Simulation summary

## SnSi3 in P-4m2
GFN1-xTB (tight binding) results
atomic volume: 24.3 Å³ per atom

## PtNiNb2Si4 in P-4m2
PET-OMat-S (machine-learned potential) results
atomic volume: 14.8 Å³ per atom

## HfZrPt2GaBi in I-4
r²SCAN+D3(BJ)-ATM results
atomic volume: 21.0 Å³ per atom

## CuSrBaGe in R3m
r²SCAN+rVV10 results
atomic volume: 34.8 Å³ per atom

## RbCs3Te2Cl8Br4 in P-4m2
HSE06 results
atomic volume: 35.6 Å³ per atom

## Fe6GaSi in P4/mmm
PBEsol results
atomic volume: 11.0 Å³ per atom

## Zn3SiGe2P6 in C2
MACE-MPA-0 (machine-learned potential) results
atomic volume: 20.3 Å³ per atom

## WMoBa2O6 in Fm-3m
PET-OMat-S (machine-learned potential) results
atomic volume: 14.6 Å³ per atom

## Ti3Zr2Si4 in P2_1/c
MACE-MPA-0 (machine-learned potential) results
atomic volume: 16.4 Å³ per atom

## AlGaMgSeS2Te in P1
PBEsol+D3(BJ) results
atomic volume: 24.1 Å³ per atom

## TaSn2VTe5Se3 in Pm
rev-vdW-DF2 results
atomic volume: 27.3 Å³ per atom

## NbS2 in R3m
r²SCAN+D3(BJ) results
atomic volume: 19.2 Å³ per atom

## AgAuBaGe2 in I-4m2
PET-MAD-S 1.6 (machine-learned potential) results
atomic volume: 22.6 Å³ per atom

## MoWTl2O8 in Immm
MACE-MPA-0 (machine-learned potential) results
atomic volume: 13.8 Å³ per atom

## CdTe in I4/m
PBEsol results
atomic volume: 40.4 Å³ per atom
experiment: CdTe (F-43m): volume = 34.01 Å³/atom (diffraction)

## AuRbCsP in Ama2
HSE06 results
atomic volume: 33.9 Å³ per atom